According to MACE-MPA-0 (machine-learned potential), Li₂TaNbO₆ (R3) has an atomic volume of 12 A^3/atom.

According to PBE0, Cd2TeS (P-4m2) has a computed smallest direct gap of 1.937 eV.

At the PBE level, FeNiSi₂ (P2₁) (under biaxial strain of -4.5% in the (001) plane) shows an atomic volume of 11 A^3/atom.

According to LDA, Zr₃GeO₈ (I4̄2m) (under biaxial strain of +2.4% in the (001) plane) has an atomic volume of 11 A^3/atom. Measurements on unstrained Zr3GeO8 (I-42m) find a volume of 10.91 Å³/atom (diffraction).

At the PBE level, Cr₂Mn₃B₂ (C2/c) shows a total magnetic moment per atom of 0.0 Bohr magnetons per atom.

According to MACE-MPA-0+D3(BJ) (machine-learned potential), high quartz (silica) has an E_form of -3.0 eV/atom. Measurements on SiO2 (alpha, P3121) find a formation enthalpy of -910.94 kJ/mol (298 K).

According to LAK, ordered HfS₀.₂₅Se₁.₇₅ (Cm) (under biaxial strain of +2.4% in the (100) plane) has a directional harmonic mean hole mass ⟨1/mh*⟩⁻¹ of 0.473 m_e.

At the r²SCAN+rVV10 level, BaCuTiO₄ (I4mm) (at 8 GPa) (remark: doubtful) shows an electronic DOS in a window of about ±0.2 eV centered on the Fermi energy of 0.090 states/eV per atom.